{"formula": "RhSn", "sg": "C2/m", "xc": "PBEsol", "cell volume per atom [Å^3/atom]": 17, "observed": "RhSn (P213): volume = 16.92 Å³/atom (diffraction)"}
{"formula": "Nb2Ag", "sg": "P4/nmm", "xc": "PBEsol", "density of states N(E) averaged over approximately E_F ± 0.2 eV [states/eV per atom]": 0.824}
{"formula": "Fe2Pd", "sg": "P-3m1", "case": "on the lattice of Fe2Ni", "xc": "PBEsol+DMFT", "largest persistent d-electron local moment in the paramagnet [μ_B]": 2.389, "largest unscreened (instantaneous) d-shell local moment [μ_B]": 2.648}
{"formula": "Ru3MoN2", "sg": "P3m1", "xc": "PET-MAD-S 1.6 (machine-learned potential)", "cell volume per atom [Å^3/atom]": 11}
{"formula": "ZnCdNbN3", "sg": "Cm", "xc": "HSE06", "strong optical absorption onset E_onset at 10 μm⁻¹ [eV]": 3.718, "reflectivity at 589 nm [%]": 20.65, "refractive index n (λ = 589 nm)": 2.666, "extinction coefficient κ (λ = 589 nm)": 0.000, "refractive index n (λ = 193 nm)": 2.558, "extinction coefficient κ (λ = 193 nm)": 1.709}
{"formula": "ZnCdTaN3", "sg": "Cm", "xc": "r2SCAN", "unit-cell parameter a [angstrom]": 5.929, "unit-cell parameter b [angstrom]": 10.16, "c [angstrom]": 11.19, "mass density [g/cm^3]": 7.897, "⟨d_NN⟩ [angstrom]": 1.997, "lattice angle β of the conventional cell [degrees]": 90.35}
{"formula": "InCrFBrCl", "sg": "Pmm2", "case": "spin-polarized, FM", "xc": "r2SCAN", "unit-cell parameter a [angstrom]": 3.959, "unit-cell parameter b [angstrom]": 5.332, "c [angstrom]": 10.57, "mass density [g/cm^3]": 4.485, "⟨d_NN⟩ [angstrom]": 2.488}
{"formula": "W2ReSSe5", "sg": "Cm", "xc": "rev-vdW-DF2", "cell volume per atom [Å^3/atom]": 20}
{"formula": "CdHg2S2Se", "sg": "R3m", "case": "biaxial ε_∥ = -0.75%, (0001) plane", "xc": "HSE06", "calculated E_g (direct) [eV]": 0.637, "E_strained − E_unstrained [meV atom⁻¹]": 1.012, "average in-plane normal stress (+ tensile, − compressive) [GPa]": -0.730}
{"formula": "BaCu3O4", "sg": "Cmmm", "case": "-2.25% strain along the [100] axis, no transverse cell relaxation", "xc": "r2SCAN", "remark": "doubtful: the run may have ended in a false, metastable or unconverged electronic or spin state", "calculated energy band gap [eV]": 0.0}
{"formula": "BaCr2O5", "sg": "Pmmn", "case": "+1.5% uniaxial strain parallel to [001]", "xc": "HISS", "remark": "doubtful: the result may have an error that comes from the set-up or the analysis", "largest on-site spin moment [μ_B]": 1.657}
{"formula": "Ru4IrPdGe2", "sg": "P-4m2", "xc": "HSE03", "calculated energy band gap [eV]": 0.0}
{"formula": "AgHf2N3", "sg": "P-3m1", "xc": "r2SCAN", "hole effective mass (harmonic mean over directions) [m_e]": 1.045}
{"formula": "ZrPo", "sg": "P63/mmc", "xc": "r2SCAN", "remark": "without LO-TO splitting", "top zone-centre optical mode [1/cm]": 167}
{"formula": "ZnWO4", "sg": "C2", "xc": "PBEsol", "calculated energy band gap [eV]": 1.0}
{"formula": "Ti5Al2CN2", "sg": "R-3m", "xc": "MACE-MPA-0 (machine-learned potential)", "Voigt–Reuss–Hill shear modulus [GPa]": 113.8, "aggregate Young's modulus Y (VRH) [GPa]": 277.0, "stiffness matrix element C11 [GPa]": 318.0, "stiffness matrix element C12 [GPa]": 89.71, "stiffness matrix element C13 [GPa]": 92.13, "stiffness matrix element C33 [GPa]": 283.0}